Calculated properties

1. ScZrSnC [P63mc]: PET-OMat-S (machine-learned potential) (remark: without LO-TO splitting) maximum zone-center phonon frequency (no LO-TO splitting) 503 1/cm
2. stannite Cu2FeSnS4: DFT-r2SCAN (remark: not the ground state) atomic volume 19.7 Å³/atom; vs measured: volume 19.91 Å³/atom (diffraction)
3. CoS2O6F2 [P-3], point defect V_F^0, 33-atom cell, from the pure elements: r2SCAN+rVV10 E_f 4.02 eV
4. Mo2C [P-31m]: DFT-PBEsol density of states within about 0.4 eV of the Fermi energy 0.653 states/eV per atom
5. FeIr2Rh [Pmm2]: MACE-MPA-0 (machine-learned potential) (remark: not the ground state) ΔH_f -0.03 eV/atom
6. ordered ZrS1.75Se0.25, freestanding sheet: HLE17 CBM depth below vacuum 6.57 eV
7. SrAuP(11-20) [P-6m2], 10.6 Å film: DFT-r2SCAN density of states within about 0.2 eV of the Fermi energy 0.081 states/eV per atom
8. NbGe, (001) film, about 10 Å thick, with Ti for the outermost Nb: MS-PBEl work function 3.85 eV
9. Ba2SrGa(110) [P4/mmm], 8.7 Å film: DFT-r2SCAN work function 2.62 eV
10. IrRh2CoAl4 [R-3m]: DFT-HSE06 density of states within about 0.2 eV of the Fermi energy 0.215 states/eV per atom
11. Sc6PtCu5 [Cmmm], point defect Pt_Cu^0 (site 1 of 3), 36-atom cell, from the pure elements: DFT-r2SCAN E_f -2.17 eV
12. Pd4Ag5(001) [I4/mmm], 4.0 Å film: DFT-HSE06 (remark: doubtful: the k-mesh, or the interpolation on it, may be too coarse) work function 4.51 eV